r2SCAN+rVV10 run on H3 Li4 Mn1 N1 [Pmmn] finished: ΔHf = -0.48 eV atom⁻¹
r2SCAN0 run on potassium hexafluorosilicate [P-3m1] finished: magnetic moment = 0.00 μ_B/atom
hybrid DFT (HSE06) run on Br1 Cl5 K2 Ti1 [I4mm] finished: calculated Eg^dir = 3.00 eV
G₀W₀@r2SCAN, before the exciton run on B1 K1 Na2 O3 [Pmmn] finished: calculated Eg (G0W0, no excitonic correction) = 6.35 eV
DFT (r2SCAN) run on As1 Mn1 Ni1 [Pnma] finished: cell volume per atom = 14.4 Å³/atom
DFT (PBE) run on B2 Pd1 Ta2 [P4/mbm] finished: ΔHf = -0.55 eV atom⁻¹
DFT (r2SCAN) run on MnFeGaO4 [Imma] finished: maximum local magnetic moment = 3.86 Bohr magnetons, Js = 0.00 T, ferromagnetic stabilization energy relative to the lowest competing magnetic order = -317 meV per magnetic atom; vs experiment: MnFeGaO4 (spinel, Fd-3m): saturation moment per atom = 0.119 μB (quenched)
r2SCAN+rVV10 run on Br1 La1 Se1 [P2_1/c] finished: cell volume per atom = 32.0 Å³/atom
r2SCAN+U run on Cs2 Fe1 O5 P1 [Pmn2_1] finished: ΔHf = -2.27 eV atom⁻¹
DFT (r2SCAN) run on Bi1 Br1 O4 Y4 [Cmme] finished: mass density = 6.06 g/cm^3, cohesive energy per atom = 6.28 eV atom⁻¹
DFT (r2SCAN) run on K8 Na2 S5 [I4/m] finished: calculated energy gap = 2.77 eV
DFT (r2SCAN) run on Mn6Co6BP5 [P21/m] finished: ΔHf = -0.57 eV atom⁻¹
r2SCAN+U+rVV10 run on Cl6 Mo1 Tl1 [R-3] finished: cell volume per atom = 24.0 Å³/atom
r2SCAN+D4 run on Br1 I1 Se8 [P1] finished: min. optical phonon freq. (Γ point) = 27 cm-1, highest Γ-point phonon frequency including LO–TO splitting = 250 cm-1
hybrid DFT (HSE06) run on Ag2 Ba1 Se4 Ti1 [Cc] finished: calculated energy gap = 2.24 eV
DFT (PBE) run on Rb2LiFeO4 [C2] finished: ΔHf = -1.50 eV atom⁻¹
r2SCAN+U run on Fe1 Na2 Ni1 O4 [P2/c] finished: magnetic moment = 0.00 μ_B/atom
DFT (r2SCAN) run on F3 Li3 Mo1 O3 [R3] finished: ΔHf = -2.71 eV atom⁻¹
r2SCAN+U run on I4 Li1 Mn1 Rb1 [I-4] finished: cell volume per atom = 42.8 Å³/atom
DFT (r2SCAN) run on Mo2 N2 Ti1 [R-3m] finished: cell volume per atom = 11.1 Å³/atom
DFT (r2SCAN) run on Ti3Re3GeSi2 [P-62m] finished: ΔHf = -0.63 eV atom⁻¹
r2SCAN+rVV10 run on bismuth-II finished: cell volume per atom = 33.1 Å³/atom; vs experiment: Bi (R-3m): volume = 35.38 Å³/atom (diffraction)
DFT (r2SCAN) run on Ba1 Ga2 Rh2 [I4/mmm] finished: shear modulus G = 37 GPa, modulus of elasticity in tension = 90 GPa
hybrid DFT (HSE06) run on Cl2 Cs4 Te1 [P4/mmm] finished: calculated energy gap = 2.56 eV
DFT (r2SCAN) run on Al4 Co2 Si1 [C2/m] finished: magnetic moment = 0.00 μ_B/atom
DFT (r2SCAN) run on gamma-titanium monohydride [P4_2/mmc] finished: calculated energy gap = 0.00 eV
DFT (r2SCAN) run on Ag2 I4 Te1 [P4_2/mnm] finished: calculated energy gap = 1.40 eV
DFT (r2SCAN) run on Ca2 F7 Lu1 [C2/c] finished: mass density = 5.18 g/cm^3, energy relative to competing phases = 56 meV atom⁻¹, cohesive energy per atom = 5.71 eV atom⁻¹
r2SCANh run on Mg2 O6 Ti1 Zr1 [R3] finished: cell volume per atom = 10.8 Å³/atom
r2SCAN+rVV10 run on In1 Se6 Si2 Tl1 [Fdd2] finished: mass density = 5.09 g/cm^3, energy relative to competing phases = 7 meV atom⁻¹, cohesive energy per atom = 3.66 eV atom⁻¹
DFT (r2SCAN) run on Mn2Ge [P-62m] finished: calculated energy gap = 0.00 eV
DFT (r2SCAN) run on Cr3 Li2 O8 Os1 [R-3m] finished: mass density = 5.63 g/cm^3, energy relative to competing phases = 2 meV atom⁻¹, cohesive energy per atom = 5.28 eV atom⁻¹